Calculated properties

formula  symmetry  system  functional  remark  result  measured
SnPb4Se2Te3  #160  -3% biaxial strain parallel to (0001)  DFT-HSE06  -  volume per atom 30.9 Å³ per atom  -
Ca3MgSr2Ba6  #44  -0.75% uniaxial deformation along [100]  DFT-r2SCAN  without LO-TO splitting  highest phonon wavenumber at q = 0 (without LO–TO splitting) 122 1/cm  -
ceria (CeO2)  Fm-3m  +4.5% shear strain between [001] and [110]  DFT-HSE06  -  calculated bandgap 3.51 eV  unstrained CeO2 (fluorite, Fm-3m): band gap = 3.23 eV (diffuse reflectance)
Pd5Pb7  I4mm  -  DFT-r2SCAN  -  density of states N(E) averaged over approximately EF ± 0.4 eV 0.441 states/eV per atom  -